formula; symmetry; case; method; remark; result; lab value
tetragonal SnS2 (tin disulfide); I-42d, #122; ε_biax = -1.2% in the (001) plane; PBE; -; "lowest optical phonon at the zone centre (negative if imaginary) 64.82 cm⁻¹; mean electronic relative permittivity 5.284"; unstrained SnS2 (P-3m1): electronic permittivity 5.7 (along c)
rhombohedral germanium telluride; -; (0001)-plane biaxial strain: +2.25%, cell clamped out of plane; PET-OMAD-S (machine-learned potential); -; lowest optical phonon at the zone centre (negative if imaginary) 63.43 cm⁻¹; -
orthorhombic CaCd2S3; Cmmm, #65; -; PET-MAD-S 1.6 (machine-learned potential); -; lowest optical phonon at the zone centre (negative if imaginary) -114.2 cm⁻¹; -
tetragonal Co9NbTaTi; P4mm, #99; -; MACE-MPA-0 (machine-learned potential); -; lowest optical phonon at the zone centre (negative if imaginary) 96.96 cm⁻¹; -
GeSSe; -; two-dimensional crystal; PET-MAD-S 1.6 (machine-learned potential); -; lowest optical phonon at the zone centre (negative if imaginary) 90.96 cm⁻¹; -
MnNiAl4; I4/mmm; -; SevenNet-0 (machine-learned potential); -; lowest optical phonon at the zone centre (negative if imaginary) -65.14 cm⁻¹; -
MnP-type iridium monosilicide; -; sheared by +2.25% between the [100] and [010] axes; MACE-MPA-0 (machine-learned potential); -; lowest optical phonon at the zone centre (negative if imaginary) 60.19 cm⁻¹; -
orthorhombic PbSe (lead selenide); Cmcm, #63; +1.2% uniaxial deformation along [100]; rev-vdW-DF2; -; lowest optical phonon at the zone centre (negative if imaginary) 28.52 cm⁻¹; -
tetragonal Ga2NSb; P-4m2, #115; -; PBEsol; -; lowest optical phonon at the zone centre (negative if imaginary) 70.26 cm⁻¹; -
monoclinic CuTi; C2/m, #12; -; EAM (force field); doubtful: it relaxed to a cell whose proportions differ from the given one's by over 8%; lowest optical phonon at the zone centre (negative if imaginary) -47.37 cm⁻¹; -
silicon-II; -; +4.5% uniaxial deformation along [110]; PBE; -; lowest optical phonon at the zone centre (negative if imaginary) 125.0 cm⁻¹; -
dhcp magnesium; -; -; PBEsol; -; lowest optical phonon at the zone centre (negative if imaginary) 88.45 cm⁻¹; -
trigonal ordered W0.5Mo0.5SSe; P3m1, #156; (0001)-plane biaxial strain: +2%, cell clamped out of plane; PBE+D3(BJ); -; lowest optical phonon at the zone centre (negative if imaginary) 17.21 cm⁻¹; -
orthorhombic K2Se3 (potassium triselenide); Cmc21, #36; ε_biax = -3% in the (010) plane; PBE+D3(BJ); -; lowest optical phonon at the zone centre (negative if imaginary) 53.80 cm⁻¹; -
rhombohedral B6O (boron suboxide); R-3m, #166; -0.8% uniaxial deformation along [1-100]; PBEsol; -; "lowest optical phonon at the zone centre (negative if imaginary) 370.6 cm⁻¹; mean electronic relative permittivity 5.826; long-wavelength refractive index (mean over directions) 2.414"; -
hexagonal FeIn2MnO6; P-6m2, #187; -; PET-OMat-S (machine-learned potential); -; lowest optical phonon at the zone centre (negative if imaginary) 79.57 cm⁻¹; -